First-principles data

crystal; symmetry; system; functional; remark; volume [Å³/atom]; experiment
TiZrZn2; Fm-3m; -; r2SCAN; -; 16.8; -
Ti3Ru2Zn; P4/mmm; -; N12; -; 14.4; -
Cd7S4Te3; R3m; -; PET-OMat-S (machine-learned potential); -; 30.2; -
AgNO3; R-3c; -; PBEsol; -; 12.7; AgNO3 (Pbca): volume = 12.97 Å³/atom (diffraction)
KH4WNS4; I-4; -; PET-MAD-S 1.6+D3(BJ) (machine-learned potential); -; 19.6; -
BaSrTe2; R3m; -; PBEsol; -; 39.0; -
Ga3AlN2As2; R3m; -; PET-OMat-S (machine-learned potential); -; 17.2; -
PdNi2ZnCd2; I4mm; -; SevenNet-0 (machine-learned potential); -; 15.0; -
ordered NaBr0.5I0.5; R-3m; -; BEEF-vdW; -; 31.0; -
TiRhCuGa; F-43m; -; PET-OMat-S (machine-learned potential); -; 14.1; -
Hf2ZrSeTe5; P3m1; -; rVV10; -; 30.4; -
Ba3SrCo2Pd2N2; Fmmm; -; PBEsol; -; 21.4; -
4H-Ag; P63/mmc; -1% biaxial strain in the (0001) plane; r2SCAN-L; -; 17.5; unstrained Ag (P63/mmc): volume = 18.04 Å³/atom (diffraction)
Hf3SnSe6Te2; P2/m; -; rVV10; -; 28.3; -
BaSrCrTaO6; F-43m; at 6 GPa; PBEsol; not the ground state; 12.1; -
GaGeO3; P-31m; -2.4% uniaxial strain along [11-20]; LDA; -; 12.0; -
ordered Mg0.5Zn0.5Lu; P4/mmm; -; PBEsol; -; 22.6; -
MgCdZnO3; P3m1; at 5 GPa; PBEsol; -; 12.7; -
Y3CoAl3Si2; P-62m; -; LDA; -; 17.8; -
ordered K1.5Na0.5S; P-4m2; -; PBEsol; -; 30.7; -
TiMo2Si2C5; R3m; +1% biaxial strain in the (0001) plane; HSE06; -; 11.8; -
cubic Na3Sb; Fm-3m; +1% uniaxial strain along [001]; MACE-MPA-0 (machine-learned potential); -; 26.3; unstrained Na3Sb (P63/mmc): volume = 29.48 Å³/atom (diffraction)
Ag2ZnSnS3Se; P1; -; PBEsol; -; 23.0; -
Cd5S2Se3; I-4m2; -; LDA; -; 26.2; -